Task: estimate the DFT-LDA result for Co3Au3Sn2 intermetallic [R3m].
Answer: enthalpy of formation 0.1 eV atom⁻¹

Task: estimate the SevenNet-0 (machine-learned potential) result for InO6PSr2 [Fm-3m].
Answer: V/N 12 A^3/atom

Q: What does r2SCAN meta-GGA give for Ge4SSeTe2 [P1] (remark: doubtful: it includes the strain energy of another functional's geometry)?
A: The total energy minus that of the Pm configuration in which 33% of pairs are unlike is 1.039 meV atom⁻¹.

In the lab, PdTe2 (trigonal CdI2 type, P-3m1) shows a Debye temperature of 202 K (single crystal, calorimetric, thermal relaxation calorimetry).
Q: What does DFT (PBE) give for PdTe2 [Pa-3] (remark: doubtful: the k-mesh, or the interpolation on it, may be too coarse)?
A: The longitudinal sound velocity v_l (polycrystalline) is 3.682 km/s, the transverse sound velocity v_t of the polycrystalline aggregate is 1.770 km/s and the Debye temperature from elastic wave velocities is 202.8 K.

Q: What does DFT (PBEsol) give for scheelite-type hafnium germanate (-3% biaxial strain in the (001) plane)?
A: The strain component in the direction normal to (001) is 2.698 %.

Q: What does DFT (PBE) give for GeHfN8Si3Sn [Pm] (at 1.5 GPa)?
A: The distance from nitrogen to the furthest atom in its first coordination sphere is 2.065 Å and the volume change is -1.111 %.

Task: estimate the WC result for iron nickel boride (FeNiB2) [Pmc2_1] (+2.25% biaxial strain in the (001) plane) (remark: doubtful).
Answer: electronic density of states near the Fermi level (within about 0.2 eV) 0.165 states/eV per atom

Measurements on CdO (Fm-3m) find a formation enthalpy of -254.6 kJ/mol (cubic, 293 K).
Q: What does r2SCAN meta-GGA give for monteponite (cadmium oxide)?
A: The enthalpy of formation is -1.3 eV atom⁻¹.

Task: estimate the HSE06@PBE result for magnesium cadmium selenide (MgCdSe2) [P3m1].
Answer: calculated lowest direct bandgap 2.109 eV

When SnO (P4/nmm) is measured, the smallest direct gap is 2.27 eV.
Q: What does r2SCAN+rVV10 give for alpha-SnO [P4/nmm]?
A: The calculated lowest direct bandgap is 2.246 eV.

Experimentally, unstrained Cu2MnSnS4 (I-42m) has a saturation moment per atom of 0.5875 μB (in a saturating field, 1.4 K, vibrating-sample magnetometry).
Task: estimate the DFT (PBEsol) result for stannite Cu2MnSnS4 [I-42m] (+2% biaxial strain in the (110) plane).
Answer: total magnetic moment per atom 0.6 μ_B/atom

Task: estimate the rVV10 result for Ge2Y2O5 [P-3m1].
Answer: electron effective mass 0.41 m_e

Q: What does DFT (PBEsol) give for YSc3InN5 [R3m] (+1.2% biaxial strain in the (0001) plane)?
A: The elastic strain energy is 4.471 meV atom⁻¹ and the average in-plane normal stress (+ tensile, − compressive) is 5.052 GPa.

Task: estimate the DFT (PBEsol) result for N8Pb3Si3 [C2] (on the lattice of Ge3Si3N8).
Answer: mean distance to the closest neighbouring atom 1.809 Å and mean distance between the lead site and the 4 closest atoms 2.087 Å

Q: What does r2SCAN meta-GGA give for hafnium zirconium nitride (Hf3Zr4N7) [C2/m] (+3% biaxial strain in the (100) plane, other dimensions held)?
A: The calculated E_g is 0.0 eV.

Task: estimate the DFT (PBEsol) result for thorium chromium silicide (ThCr2Si2) [I4/mmm] (+2% biaxial strain in the (001) plane).
Answer: total magnetic moment per atom 0.0 μ_B/atom

Q: What does DFT (PBEsol) give for yttrium scandium aluminum nitride (Y6ScAlN8) [C2/m]?
A: The shortest N–neighbor distance in the first coordination shell is 2.228 Å and the distance from nitrogen to the furthest atom in its first coordination sphere is 2.418 Å.

As measured, unstrained AlSb (F-43m) has a volume of 28.86 Å³/atom (diffraction).
Q: What does DFT-LDA give for aluminum antimonide [F-43m] (-3.6% biaxial strain in the (001) plane)?
A: The V/N is 27 A^3/atom.

Task: estimate the MACE-MPA-0 (machine-learned potential) result for MnFe intermetallic [P4/mmm] (remark: without LO-TO splitting).
Answer: highest Γ-point phonon frequency 136 cm-1

Task: estimate the SCAN result for BeBi2Ge [P3m1].
Answer: electronic density of states near the Fermi level (within about 0.2 eV) 0.184 states/eV per atom and mean magnitude of the group velocity on the Fermi surface 5.283 10⁵ m/s

Task: estimate the MACE-MPA-0 (machine-learned potential) result for Ag2NiSn intermetallic [Fm-3m].
Answer: c11 81.27 GPa, c12 103.7 GPa and c44 46.19 GPa

Task: estimate the SevenNet-0 (machine-learned potential) result for cesium cadmium chloride [Pm-3m] (on the lattice of CsCdBr3).
Answer: Voigt–Reuss–Hill shear modulus 7.27 GPa, Young's modulus (Voigt–Reuss–Hill average) 18.35 GPa, c11 21.51 GPa, c12 8.44 GPa, c44 7.81 GPa and Poisson's ratio (Hill) 0.261

Task: estimate the DFT (PBE) result for Zn2SnGeO6 [R3].
Answer: enthalpy of formation -1.5 eV atom⁻¹

Task: estimate the DFT (PBEsol) result for Nb5MoC3As3 [P3m1] (remark: doubtful: it includes the strain energy of another functional's geometry).
Answer: enthalpy of formation -0.5 eV atom⁻¹

Task: estimate the DFT (PBEsol) result for tin silicide (SnSi5) [P3m1] (+1.2% biaxial strain in the (0001) plane).
Answer: V/N 23 A^3/atom

Q: What does MACE-MPA-0 (machine-learned potential) give for cesium scandium hafnium oxide (CsScHf2O6) [P4/mmm]?
A: The V/N is 14 A^3/atom.

Q: What does PET-MAD-S 1.6 (machine-learned potential) give for SnGe2O6 [C2/c] (+1% biaxial strain in the (001) plane) (remark: without LO-TO splitting)?
A: The highest Γ-point phonon frequency is 963 cm-1.

Q: What does MACE-MPA-0 (machine-learned potential) give for tantalum niobium nitride (Ta2NbN3) [Cm] (-2.4% biaxial strain in the (001) plane)?
A: The elastic strain energy is 24.98 meV atom⁻¹ and the average in-plane normal stress (+ tensile, − compressive) is -15.94 GPa.

Q: What does r2SCAN+D3(BJ) give for TaSn2ReS8 [P2/m]?
A: The calculated E_g is 0.0 eV.

Task: estimate the SCAN result for SiO2 [I41/amd].
Answer: harmonic mean of the directional hole effective masses 2.417 m_e

Task: estimate the SevenNet-0+D3(BJ) (machine-learned potential) result for indium aluminum oxide (InAl3O6) [R3] (-1.5% biaxial strain in the (11-20) plane).
Answer: V/N 9 A^3/atom

Task: estimate the DFT (PBE) result for MnFe2Co2Ni7 [Amm2] (-3.6% biaxial strain in the (001) plane).
Answer: total magnetic moment per atom 1.3 μ_B/atom